{"compound": "Ba3MgNb2O9", "space_group": "P-3m1", "system": "-3.6% uniaxial strain along [0001]", "method": "PBEsol", "electron band mass [mₑ]": 0.67}
{"compound": "HfS2", "system": "isolated sheet", "method": "HSEsol", "calculated band gap [eV]": 2.04}
{"compound": "AlB2N3", "space_group": "P63/mmc", "system": "at 6 GPa", "method": "PBE+D3(BJ)", "cell length a [Å]": 2.744, "unit cell dimension c [Å]": 18.04, "crystal density [g/cm³]": 2.558, "⟨dNN⟩ [Å]": 1.584, "smallest first-neighbour distance of aluminum [Å]": 1.584, "longest Al–neighbour distance in the first coordination sphere [Å]": 1.584}
{"compound": "Si4GeSn3", "space_group": "P2", "method": "GFN1-xTB (tight binding)", "V/N [Å³/atom]": 24.8}
{"compound": "NbTaLi2O6", "space_group": "C2", "system": "-1.5% biaxial strain in the (001) plane", "method": "LDA", "longest Nb–neighbour distance in the first coordination sphere [Å]": 1.996, "strain perpendicular to the (001) plane [%]": -0.086}
{"compound": "MoSSe", "space_group": "P-6m2", "system": "-0.75% biaxial strain in the (0001) plane", "method": "PBE+D3(BJ)", "calculated lowest direct bandgap [eV]": 0.952}
{"compound": "CdZn3S2SeTe", "space_group": "Cm", "system": "+1% biaxial strain in the (001) plane", "method": "PBEsol", "energy relative to the unstrained structure [meV per atom]": 1.333, "average in-plane stress (σxx + σyy)/2 (tensile > 0) [GPa]": 1.020}
{"compound": "BN", "system": "sheet, +3% biaxial strain in its plane", "method": "LDA", "IP [eV]": 6.26}
{"compound": "Ba8Sb4OH2", "space_group": "I4/mmm", "method": "PBEsol", "cell length a [Å]": 5.175, "unit cell dimension c [Å]": 37.49, "crystal density [g/cm³]": 5.304, "⟨dNN⟩ [Å]": 2.915, "observed": "a = 5.153, c = 37.917 Å (X-ray diffraction)"}
{"compound": "CaMgZnN2", "space_group": "P2/c", "method": "MACE-MPA-0 (machine-learned potential)", "E_f [eV/atom]": -0.64}
{"compound": "Ga3AsSb2", "space_group": "Imm2", "system": "+2.4% biaxial strain in the (001) plane", "method": "PBEsol", "longest As–neighbour distance in the first coordination sphere [Å]": 2.540, "strain perpendicular to the (001) plane [%]": -2.351}
{"compound": "Mn2CoPt", "space_group": "P4/mmm", "system": "on the lattice of Mn2CoNi", "method": "TPSS", "density of electronic states g(E) within roughly 0.2 eV on either side of the Fermi level [states/eV per atom]": 0.588, "mean magnitude of the group velocity on the Fermi surface [10⁵ m/s]": 3.490, "spin polarisation of the electronic states near the Fermi level [%]": 52.00, "max. atomic spin moment ms [μB]": 3.268}
{"compound": "HfSnO4", "space_group": "P-421m", "method": "PBE+U", "V/N [Å³/atom]": 12.8}
{"compound": "GeSi6", "space_group": "R3m", "system": "-1% biaxial strain in the (0001) plane", "method": "MACE-MPA-0 (machine-learned potential)", "energy relative to the unstrained structure [meV per atom]": 2.522, "average in-plane stress (σxx + σyy)/2 (tensile > 0) [GPa]": -1.970}
{"compound": "AuSbAsBr", "space_group": "R3m", "method": "AM05", "V/N [Å³/atom]": 24.8}
{"compound": "YGaP2", "space_group": "P3m1", "method": "r2SCAN", "E_f [eV/atom]": -0.74}
{"compound": "Al2TeSe", "space_group": "R3m", "method": "PET-OMAD-S+D3(BJ) (machine-learned potential)", "wavenumber of the lowest-lying optical phonon at the Brillouin zone centre (negative if imaginary) [cm⁻¹]": 25.16}
{"compound": "SeMoO6", "space_group": "Amm2", "method": "PBE", "remark": "doubtful: it includes the strain energy of another functional's geometry", "E_f [eV/atom]": -0.86}
{"compound": "Zn2PbGeO6", "space_group": "R3", "system": "on the lattice of Zn2SnGeO6", "method": "mBJ", "calculated lowest direct bandgap [eV]": 1.697}
{"compound": "InScY2N4", "space_group": "C2/m", "method": "PBE", "transverse wave speed cT in a polycrystalline solid [km s⁻¹]": 4.063, "elastic Debye temperature θD [K]": 563.8}
{"compound": "Sb2SSeTe", "space_group": "R3m", "method": "PBE+D3(BJ)", "bulk modulus [GPa]": 42}
{"compound": "Ta2NbSi6", "space_group": "C222", "method": "PBE", "density of electronic states g(E) within roughly 0.2 eV on either side of the Fermi level [states/eV per atom]": 0.373}
{"compound": "ZnB2CSi", "space_group": "Pmn21", "method": "PBEsol", "density of electronic states g(E) within roughly 0.2 eV on either side of the Fermi level [states/eV per atom]": 0.114}
{"compound": "Co7Mn", "space_group": "P4/mmm", "method": "PBEsol", "net magnetic moment μ [Bohr magnetons per atom]": 1.34}